DFT results

Calculations on α-diarsenic tritelluride (C2/m, no. 12) with DFT-PBE yield an E<sub>f</sub> of 0.0 eV atom⁻¹. Measurements on it find a formation enthalpy of -9 kcal/mol, or -0.078 eV/atom (298 K).

Calculations on Na<sub>2</sub>W<sub>2</sub>O<sub>7</sub> (disodium ditungstate) (Cmc2<sub>1</sub>, no. 36) with DFT-r2SCAN yield an average volume per atom of 13 Å3/atom. Experiment gives Na2W2O7 (Cmce) a volume of 14.36 Å³/atom (diffraction).